Calculated properties

| Compound | Space group | System | Method | Result | observed |
|---|---|---|---|---|---|
| HfO₆SrTi₂ | R32 | at 6 GPa | optB88-vdW | electronic DOS in a window of about ±0.2 eV centered on the Fermi energy 0.442 states/eV per atom; near-E_F spin polarization 37.01 %; maximum local spin moment 0.538 Bohr magnetons | - |
| 2H-germanium | - | +2.4% uniaxial strain along [11-20] | PET-OMat-S (machine-learned potential) | cell volume per atom 24.3 Å³ per atom | unstrained Ge (Fd-3m): volume = 22.64 Å³/atom (298 K, diffraction) |